Benchmark for orthorhombic NdCoO3

Density: calculated: r2SCAN+U 7.74 g/cm³; DFT-PBE 7.51 g/cm³; DFT-r2SCAN 7.75 g/cm³ | lab: 7.738 g/cm³ (perovskite, from unit-cell volume)
Bulk modulus: calculated: r2SCAN+U 200 GPa; DFT-r2SCAN 198 GPa | lab: 165 GPa (295 K, lattice parameters under high pressure)